Simulation summary

* Co-Ir compound CoIr (P-6m2): phonons alone in PBEsol, with the spins held in order, at 300 K electronic mean free path ℓ (300 K, phonon scattering only) 3.7 nm, electron-phonon resistivity ρ_e-ph at T = 300 K 16.30 μΩ cm
* Heusler Co2HfSn (Fm-3m): phonons alone in PBEsol, with the spins held in order, at 300 K electronic mean free path ℓ (300 K, phonon scattering only) 10.3 nm, electron-phonon resistivity ρ_e-ph at T = 300 K 27.31 μΩ cm
* Co-Ir compound Co2Ir (Cm): phonons alone in PBEsol, with the spins held in order, at 300 K electronic mean free path ℓ (300 K, phonon scattering only) 3.2 nm, electron-phonon resistivity ρ_e-ph at T = 300 K 25.33 μΩ cm
* chromium zirconium telluride CrZrTe4 (P2/m): phonons alone in PBEsol, with the spins held in order, at 300 K electronic mean free path ℓ (300 K, phonon scattering only) 10.7 nm, electron-phonon resistivity ρ_e-ph at T = 300 K 45.22 μΩ cm
* Co-Be compound CoBe8 (I4/mmm): phonons alone in PBEsol, with the spins held in order, at 300 K electronic mean free path ℓ (300 K, phonon scattering only) 13.0 nm, electron-phonon resistivity ρ_e-ph at T = 300 K 13.01 μΩ cm
* AlB2-type manganese diboride: phonons alone in PBEsol, with the spins held in order, at 300 K electronic mean free path ℓ (300 K, phonon scattering only) 9.4 nm, electron-phonon resistivity ρ_e-ph at T = 300 K 27.09 μΩ cm [observed: resistivity = 71 μΩ cm (293 K)]
* CuAl2-type iron distannide: phonons alone in PBEsol, with the spins held in order, at 300 K electronic mean free path ℓ (300 K, phonon scattering only) 19.1 nm, electron-phonon resistivity ρ_e-ph at T = 300 K 35.13 μΩ cm
* tantalum iron germanide Ta2Fe3Ge (P63/mmc): phonons alone in PBEsol, with the spins held in order, at 300 K electronic mean free path ℓ (300 K, phonon scattering only) 1.6 nm, electron-phonon resistivity ρ_e-ph at T = 300 K 152.56 μΩ cm
* Mn-Cu compound MnCu5 (C2/m): phonons alone in PBEsol, with the spins held in order, at 300 K electronic mean free path ℓ (300 K, phonon scattering only) 32.1 nm, electron-phonon resistivity ρ_e-ph at T = 300 K 3.81 μΩ cm
* Fe-Rh compound Fe3Rh (P4/mmm): phonons alone in PBEsol, with the spins held in order, at 300 K electronic mean free path ℓ (300 K, phonon scattering only) 16.0 nm, electron-phonon resistivity ρ_e-ph at T = 300 K 8.28 μΩ cm
* Ni2In-type MnPtGa: phonons alone in PBEsol, with the spins held in order, at 300 K electronic mean free path ℓ (300 K, phonon scattering only) 10.0 nm, electron-phonon resistivity ρ_e-ph at T = 300 K 13.40 μΩ cm
* Mn-Ni-Al compound MnNiAl2 (P4/mmm): phonons alone in PBEsol, with the spins held in order, at 300 K electronic mean free path ℓ (300 K, phonon scattering only) 20.0 nm, electron-phonon resistivity ρ_e-ph at T = 300 K 8.72 μΩ cm
* Fe-Pd compound Fe5Pd7 (C2/m): phonons alone in PBEsol, with the spins held in order, at 300 K electronic mean free path ℓ (300 K, phonon scattering only) 58.5 nm, electron-phonon resistivity ρ_e-ph at T = 300 K 3.41 μΩ cm
* LuFe4B (P6/mmm): phonons alone in PBEsol, with the spins held in order, at 300 K electronic mean free path ℓ (300 K, phonon scattering only) 5.8 nm, electron-phonon resistivity ρ_e-ph at T = 300 K 31.92 μΩ cm
* Mn-Au compound MnAu4 (I4/m): phonons alone in PBEsol, with the spins held in order, at 300 K electronic mean free path ℓ (300 K, phonon scattering only) 32.7 nm, electron-phonon resistivity ρ_e-ph at T = 300 K 4.14 μΩ cm
* Nb-Fe-Al compound NbFe4Al8 (I4/mmm): phonons alone in PBEsol, with the spins held in order, at 300 K electronic mean free path ℓ (300 K, phonon scattering only) 8.0 nm, electron-phonon resistivity ρ_e-ph at T = 300 K 24.72 μΩ cm
* Ni-Al-Sn compound Ni14AlSn (P4/mmm): phonons alone in PBEsol, with the spins held in order, at 300 K electronic mean free path ℓ (300 K, phonon scattering only) 20.5 nm, electron-phonon resistivity ρ_e-ph at T = 300 K 7.66 μΩ cm
* Mn-Co-Al compound MnCoAl2 (P4/mmm): phonons alone in PBEsol, with the spins held in order, at 300 K electronic mean free path ℓ (300 K, phonon scattering only) 24.6 nm, electron-phonon resistivity ρ_e-ph at T = 300 K 9.86 μΩ cm
* Fe-Pt-Al compound Fe2Pt3Al (Cmmm): phonons alone in PBEsol, with the spins held in order, at 300 K electronic mean free path ℓ (300 K, phonon scattering only) 22.6 nm, electron-phonon resistivity ρ_e-ph at T = 300 K 9.89 μΩ cm
* full-Heusler Co2MnGe: phonons alone in PBEsol, with the spins held in order, at 300 K electronic mean free path ℓ (300 K, phonon scattering only) 12.7 nm, electron-phonon resistivity ρ_e-ph at T = 300 K 11.04 μΩ cm [observed: resistivity = 48 μΩ cm (L21 Heusler, 295 K, four-point contact)]
* Fe-Co-Ga compound Fe8Co2Ga (C2/m): phonons alone in PBEsol, with the spins held in order, at 300 K electronic mean free path ℓ (300 K, phonon scattering only) 15.4 nm, electron-phonon resistivity ρ_e-ph at T = 300 K 12.39 μΩ cm
* thallium chromium telluride TlCr2Te4 (R-3m): phonons alone in PBEsol, with the spins held in order, at 300 K electronic mean free path ℓ (300 K, phonon scattering only) 6.24 nm, electron-phonon resistivity ρ_e-ph at T = 300 K 94.51 μΩ cm
* Ti-Ni-Be compound Ti2NiBe3 (R-3m): phonons alone in PBEsol, with the spins held in order, at 300 K electronic mean free path ℓ (300 K, phonon scattering only) 2.9 nm, electron-phonon resistivity ρ_e-ph at T = 300 K 47.70 μΩ cm
* FeCo6Al5 (Cmmm): phonons alone in PBEsol, with the spins held in order, at 300 K electronic mean free path ℓ (300 K, phonon scattering only) 9.2 nm, electron-phonon resistivity ρ_e-ph at T = 300 K 32.01 μΩ cm
* Mn2Co5SiB2 (P4/mbm): phonons alone in PBEsol, with the spins held in order, at 300 K electronic mean free path ℓ (300 K, phonon scattering only) 4.1 nm, electron-phonon resistivity ρ_e-ph at T = 300 K 65.22 μΩ cm